{"compound": "P4 Ti1", "space_group": "C2/c", "method": "DFT-HSE06", "average volume per atom [Å3/atom]": 16.9}
{"compound": "CdHg4S2Se3", "space_group": "I-4m2", "method": "Stillinger-Weber (force field)", "average volume per atom [Å3/atom]": 26.8}
{"compound": "Au1 Bi1 Sr1", "space_group": "F-43m", "method": "DFT-r2SCAN", "average volume per atom [Å3/atom]": 30.3, "experiment": "Au1 Bi1 Sr1 (P63/mmc): volume 28.80 Å³/atom (diffraction)"}
{"compound": "Ag3 P1 Se4", "space_group": "I-42m", "method": "r2SCAN+D4", "average volume per atom [Å3/atom]": 24.7}
{"compound": "Br18 Mg3 Mn2 Sn1", "space_group": "P-1", "method": "DFT-PBEsol", "remark": "doubtful: it relaxed to a cell whose proportions differ from the given one's by over 8%", "average volume per atom [Å3/atom]": 26.1}
{"compound": "Be1 Cd3 Se2 Te2", "space_group": "Cmm2", "method": "DFT-r2SCAN", "average volume per atom [Å3/atom]": 28.5}
{"compound": "Co6 Ga1 In1 Sc4", "space_group": "P-3m1", "method": "SOGGA", "average volume per atom [Å3/atom]": 14.2}
{"compound": "Al1 Ba1 Pd1 Si2", "space_group": "I-4m2", "method": "DFT-PBEsol", "average volume per atom [Å3/atom]": 19.5}
{"compound": "Al8 Ga4 Pd1 Pt1 Y2", "space_group": "I4/mmm", "method": "DFT-PBEsol", "average volume per atom [Å3/atom]": 18.1}
{"compound": "Cd1 Mg1 Sn8 Te10", "space_group": "P4/m", "method": "DFT-PBEsol", "average volume per atom [Å3/atom]": 30.2}
{"compound": "Ag5 Al9 Cu1", "space_group": "C2", "method": "DFT-PBEsol", "average volume per atom [Å3/atom]": 15.8}
{"compound": "Ga1 Ir3 Sc2", "space_group": "P-3m1", "method": "DFT-PBEsol", "average volume per atom [Å3/atom]": 15.3}
{"compound": "As5 Ga6 Sb1", "space_group": "Cm", "method": "DFT-HSE06", "average volume per atom [Å3/atom]": 24.1}
{"compound": "Al5PAsSb3", "space_group": "R3m", "method": "DFT-PBEsol", "average volume per atom [Å3/atom]": 26.0}
{"compound": "N5 Sc4 Y1", "space_group": "I4/m", "method": "PET-MAD-S 1.6+D3(BJ) (machine-learned potential)", "average volume per atom [Å3/atom]": 11.8}
{"compound": "RbKH2I4", "space_group": "I422", "method": "PBEsol0", "average volume per atom [Å3/atom]": 35.1}
{"compound": "Sc3AsTe", "space_group": "P21/m", "method": "DFT-r2SCAN", "average volume per atom [Å3/atom]": 22.7}
{"compound": "NaBaSrO6I", "space_group": "F-43m", "method": "DFT (LDA)", "average volume per atom [Å3/atom]": 13.3}
{"compound": "RaAg2SnS4", "space_group": "I222", "method": "PET-MAD-S 1.6 (machine-learned potential)", "average volume per atom [Å3/atom]": 26.7}
{"compound": "Hf3 Ir4 Sn4 Zr1", "space_group": "Pm", "method": "DFT-PBEsol", "average volume per atom [Å3/atom]": 19.0}
{"compound": "Ag1 S2", "space_group": "Pa-3", "method": "vdW-DF-cx", "average volume per atom [Å3/atom]": 19.5}
{"compound": "Au1 La2 Rh2", "space_group": "P2/m", "method": "DFT-PBEsol", "average volume per atom [Å3/atom]": 22.1}
{"compound": "Hg1 Li1 Pd8 Sb6 Sr4", "space_group": "I-42m", "method": "PET-OMAD-S (machine-learned potential)", "average volume per atom [Å3/atom]": 22.2}
{"compound": "Mn2TiS4", "space_group": "C2/m", "method": "DFT-PBEsol", "average volume per atom [Å3/atom]": 15.2}
{"compound": "Be3 Ge1 Li6 Si2", "space_group": "Imm2", "method": "optB88-vdW", "average volume per atom [Å3/atom]": 12.1}
{"compound": "Co1 Cu1 La2 O6", "space_group": "R-3", "method": "DFT-r2SCAN", "remark": "doubtful", "average volume per atom [Å3/atom]": 11.6}
{"compound": "Ni2 Si6 Ti1", "space_group": "C2/m", "method": "SevenNet-l3i5 (machine-learned potential)", "remark": "doubtful: it relaxed to a cell whose proportions differ from the given one's by over 8%", "average volume per atom [Å3/atom]": 14.3}
{"compound": "YZn4In", "space_group": "Cmmm", "method": "PET-OMAD-S (machine-learned potential)", "average volume per atom [Å3/atom]": 17.8}
{"compound": "B1 Ga1 Mo2", "space_group": "P63/mmc", "method": "DFT-PBEsol", "average volume per atom [Å3/atom]": 13.3}
{"compound": "Sn2 V1", "space_group": "P6222", "method": "r2SCAN+rVV10", "average volume per atom [Å3/atom]": 19.5, "experiment": "Sn2 V1 (Fddd): volume 20.24 Å³/atom (diffraction)"}
{"compound": "NiIn3", "space_group": "P42/mnm", "method": "PET-OMat-S (machine-learned potential)", "average volume per atom [Å3/atom]": 21.8}
{"compound": "Au2 Sn1 Te4 Ti1", "space_group": "Fmm2", "method": "r2SCAN+D3(BJ)", "average volume per atom [Å3/atom]": 32.0}